Task: estimate the HSE result for LuGe<sub>2</sub>NbO<sub>8</sub> (I-4, #82).
Answer: theoretical smallest direct gap 4.599 eV

Task: estimate the r²SCAN result for PtAg (P4/mmm, #123) (1 + 1 superlattice).
Answer: average volume per atom 16.2 Å³ per atom

Q: What does HSE give for Ga<sub>3</sub>InSb<sub>4</sub> (Pmm2, #25) (remark: doubtful: it includes the strain energy of another functional's geometry)?
A: The ΔE<sub>f</sub> is -0.23 eV atom⁻¹.

Q: What does AM05 give for B8 MgTe (+1% biaxial strain in the (0001) plane)?
A: The lowest optical phonon frequency at Γ (imaginary shown as negative) is 92.65 cm⁻¹, the average ε<sub>∞</sub> is 9.053, the long-wavelength index of refraction (isotropic average) is 3.009 and the birefringence (n<sub>e</sub> − n<sub>o</sub>) is 0.018.

Q: What does HISS give for Al<sub>3</sub>ZnLa<sub>2</sub> (R-3m, #166)?
A: The theoretical E<sub>g</sub> is 0.00 eV.

Q: What does HSE give for TiO<sub>2</sub> (Pna2<sub>1</sub>, #33) (remark: without LO-TO splitting)?
A: The maximum zone-center phonon frequency (no LO-TO splitting) is 1031 cm⁻¹.
In the lab, TiO2 (rutile, P42/mnm) shows a highest zone-centre phonon of 826 cm⁻¹ (B2g, highest Raman-active mode).

Q: What does GGA-PBEsol give for BeO (P4<sub>2</sub>/mnm, #136) (-1.2% biaxial strain in the (001) plane)?
A: The average volume per atom is 7.0 Å³ per atom.
Measurements on unstrained BeO (P42/mnm) find a volume of 6.97 Å³/atom (diffraction).

Task: estimate the r²SCAN result for anatase-type TaNO.
Answer: static dielectric constant 31.7